Computed values

## GaAl4P4As in R3m, No. 160
PBEsol results
theoretical VBM–CBM gap: 1.27 eV

## 2H-CuGaO2
r²SCAN results
incompressibility: 175 GPa
experiment: CuGaO2 (delafossite, R-3m): bulk modulus = 202 GPa (powder)

## Mg3CuS4 in P-6m2, No. 187
PBEsol results
theoretical VBM–CBM gap: 0.00 eV

## FeMn in Pm-3m, No. 221
LDA results
magnetic moment: 1.52 μB per atom